## Cd5HgSe5Te (space group P3m1)
PET-OMat-S (machine-learned potential) results
E_form: -0.52 eV atom⁻¹

## CdPbSSe (space group R3m)
AM05 results
volume per atom: 24.3 Å^3/atom

## FePdNi2 (space group Pmm2)
PET-OMat-S (machine-learned potential) results
Voigt–Reuss–Hill shear modulus: 80.73 GPa
polycrystalline Young's modulus (Hill): 202.4 GPa
polycrystalline Poisson's ratio ν (Hill average): 0.253
vL (polycrystal): 5.081 km/s
transverse elastic wave velocity in the polycrystal: 2.920 km/s
ΘD (elastic): 418.7 K

## Fe3NiB2 (space group Cmcm)
LDA results
DOS within ~0.4 eV of EF: 0.714 states/eV per atom
electron spin polarization in an energy window around EF: -24.21 %
largest atomic spin magnetic moment: 2.191 μ_B

## Ta2O5 (space group Cmmm), +2% uniaxial deformation along [010]
PET-OMAD-S (machine-learned potential) results
volume per atom: 13.9 Å^3/atom
measured: unstrained Ta2O5 (Pmmm): volume 12.73 Å³/atom (diffraction)

## Ru2CoSn (space group Fm-3m)
GGA-PBEsol results
volume per atom: 14.3 Å^3/atom

## Cd3B2Ge3C2 (space group P-6m2), at 4.5 GPa
SevenNet-l3i5 (machine-learned potential) results
volume per atom: 15.0 Å^3/atom

## Cs2ClBr (space group P4mm), -0.5% biaxial strain in the (001) plane
GGA-PBE results
CBM effective mass: 0.34 m_0

## ScPb2VO6 (space group Amm2)
LDA results
volume per atom: 12.9 Å^3/atom

## rock-salt GaAs
GGA-PBEsol results
remark: doubtful: it includes the strain energy of another functional's geometry
energy relative to wurtzite: 253.1 meV atom⁻¹

## MnCoS (space group F-43m)
GGA-PBE results
net spin moment: 1.33 μB/atom

## CaCdZnTe3 (space group P3m1)
SevenNet-0+D3(BJ) (machine-learned potential) results
volume per atom: 35.0 Å^3/atom

## Mn2PCl (space group P4mm)
LDA results
net spin moment: 0.00 μB/atom

## cubic ZrN
r²SCAN results
volume per atom: 12.1 Å^3/atom
measured: volume 11.99 Å³/atom (diffraction)

## ordered GaTe0.5Se0.5 (space group P-6m2), P-6m2 ordered phase, 30% dissimilar pairs
PBE+D3(BJ) results
volume per atom: 27.3 Å^3/atom

## hexagonal close-packed K
r²SCAN results
DOS within ~0.2 eV of EF: 0.719 states/eV per atom